Computed values

[GGA-PBE] BeSeTeZn (space group P3m1), (0001) plane strained biaxially by +0.75%: lattice parameter a = 4.053 Å, unit-cell edge length c = 6.594 Å, ρ = 4.974 g/cc, average nearest-neighbour interatomic distance = 2.366 Å, smallest first-neighbour distance of beryllium = 2.244 Å, maximum distance from Be to its first-shell neighbors = 2.481 Å
[GFN1-xTB (tight binding)] CN4Si2 (space group Aea2), (001) plane strained biaxially by -1%: theoretical Eg = 3.88 eV
[PET-MAD-S 1.6 (machine-learned potential)] CSi7 (space group I-42m): modulus of rigidity (Hill average) = 72.19 GPa, Young's modulus (Voigt–Reuss–Hill average) = 176.9 GPa, c11 = 178.3 GPa, c12 = 70.16 GPa, c13 = 72.69 GPa, c33 = 178.0 GPa
[PBE+U] BaCuGdTe3 (space group Cmcm): largest local spin magnetic moment μ_spin = 6.880 μ_B
[HSE06@PBE] HfO4Si (space group P2): theoretical Eg = 6.48 eV; vs experiment: HfO4Si (amorphous): band gap = 6.0 eV
[HSE06@PBE] CdS3Zn2 (space group P3m1), under uniaxial strain of +1.5% in the [11-20] direction: theoretical lowest direct bandgap = 2.340 eV
[r²SCAN+rVV10] FeCr2O4 (space group Fd-3m), +2% biaxial strain in the (001) plane: net spin moment = 0.29 μB/atom; vs experiment: unstrained FeCr2O4 (spinel, Fd-3m): saturation moment per atom = 0.11 μB
[GW (G0W0 from PBE)] Y2ScAlO6 (space group P-6m2): theoretical Eg = 5.47 eV
[PBE+D3(BJ)] Pt2S6V (space group C2/m), using the VPt2Se6 cell parameters: electronic DOS in a window of about ±0.2 eV centered on the Fermi energy = 0.518 states/eV per atom, DOS spin polarization near EF = 70.15 %, largest local spin magnetic moment μ_spin = 1.323 μ_B
[PET-OMat-S (machine-learned potential)] NbSiC2 (space group P63mc): bulk modulus = 184 GPa
[DFT-LDA] CuAu-ordered GaAlAs2 (space group P-4m2), -1% biaxial strain in the (001) plane: theoretical Eg = 1.03 eV
[r²SCAN] ordered W0.5Mo0.5O3 (space group Amm2), (001) plane strained biaxially by +2%: E(ε) − E(0) = 9.962 meV atom⁻¹, half-trace of the in-plane stress tensor (compression negative) = 5.655 GPa
[SevenNet-0 (machine-learned potential)] CrTiZrN3 (space group Imm2), +2% biaxial strain in the (001) plane: E(ε) − E(0) = 9.276 meV atom⁻¹, half-trace of the in-plane stress tensor (compression negative) = 7.185 GPa
[MACE-MPA-0 (machine-learned potential)] CGeSi4 (space group P3m1), (0001) plane strained biaxially by +1%: E(ε) − E(0) = 1.373 meV atom⁻¹, half-trace of the in-plane stress tensor (compression negative) = 1.272 GPa
[GGA-PBEsol] AsGa4PSb2 (space group Pm): Debye temperature ΘD from the average sound velocity = 303.3 K
[GGA-PBEsol] CoGe4Ni (space group R-3m), under uniaxial strain of -0.5% in the [0001] direction: theoretical Eg = 0.00 eV
[GGA-PBE] Cd2CuGeO4 (space group Cm): mean distance between the Cd site and its first-shell neighbors = 2.521 Å
[MACE-MPA-0 (machine-learned potential)] GeO8SiSn2 (space group I-4): modulus of rigidity (Hill average) = 48.80 GPa, Young's modulus (Voigt–Reuss–Hill average) = 134.9 GPa, c11 = 358.8 GPa, c12 = 202.7 GPa, c13 = 131.8 GPa, c33 = 196.8 GPa
[GGA-PBE] NbO3Sr (space group Imma): electronic DOS in a window of about ±0.2 eV centered on the Fermi energy = 0.272 states/eV per atom
[PW91] CoMo (space group Pm-3m): electronic DOS in a window of about ±0.2 eV centered on the Fermi energy = 1.481 states/eV per atom, Fermi velocity averaged over the Fermi surface = 3.341 10⁵ m/s, DOS spin polarization near EF = -19.34 %, largest local spin magnetic moment μ_spin = 1.494 μ_B
[optB88-vdW] AuGaSeTe (space group P4/mmm) (remark: doubtful: it includes the strain energy of another functional's geometry): E_f = -0.04 eV/atom
[DFT-LDA] AlInN4Sc2 (space group P2/m), under biaxial strain of -1.5% in the (001) plane, other dimensions fixed: E(ε) − E(0) = 9.044 meV atom⁻¹, half-trace of the in-plane stress tensor (compression negative) = -9.039 GPa
[GGA-PBEsol] As2Ga4InSb3 (space group I-4m2), under biaxial strain of +2.4% in the (001) plane, other dimensions fixed: theoretical Eg = 0.00 eV
[HSE03] ordered PbS0.5Se0.5 (space group Amm2): theoretical lowest direct bandgap = 1.332 eV; vs experiment: PbS0.5Se0.5 (alloy, Fm-3m): band gap = 0.33 eV (300 K)
[GGA-PBEsol] Ti2Ga (space group P63/mmc): E_f = -0.44 eV/atom; vs experiment: formation enthalpy = -117 kJ/mol (give or take 0.015, by high-temperature direct synthesis calorimetry)
[PET-OMat-S (machine-learned potential)] K3NaHg8 (space group P3m1): bulk modulus = 14 GPa
[PET-OMat-S (machine-learned potential)] Ni4AgCuSn2 (space group R-3m): frequency of the lowest Γ-point optical mode (negative values denote imaginary frequencies) = 69.78 cm^-1
[GGA-PBEsol] Co3Rh (space group P-6m2), under 20 GPa pressure: V/N = 10.6 A^3/atom
[GGA-PBEsol] GeSi5N8 (space group Pm), -0.8% biaxial strain in the (001) plane: lattice parameter a = 7.616 Å, cell length b = 2.916 Å, unit-cell edge length c = 7.721 Å, ρ = 3.615 g/cc, average nearest-neighbour interatomic distance = 1.737 Å, smallest first-neighbour distance of silicon = 1.720 Å
[GGA-PBEsol] KLiNb2O6 (space group R3): lattice parameter a = 5.547 Å, unit-cell edge length c = 13.96 Å, ρ = 4.392 g/cc, average nearest-neighbour interatomic distance = 1.982 Å
[r²SCAN] CuTa (space group P4/nmm): electronic DOS in a window of about ±0.2 eV centered on the Fermi energy = 0.879 states/eV per atom, Fermi velocity averaged over the Fermi surface = 3.314 10⁵ m/s, energy per atom referenced to the CuPt-type structure = -154.9 meV atom⁻¹
[GGA-PBE] AlAs6Ga5 (space group R3), (0001) plane strained biaxially by +2.4%: lattice parameter a = 7.205 Å, unit-cell edge length c = 19.90 Å, ρ = 4.594 g/cc, average nearest-neighbour interatomic distance = 2.510 Å, smallest first-neighbour distance of aluminum = 2.500 Å, maximum distance from Al to its first-shell neighbors = 2.522 Å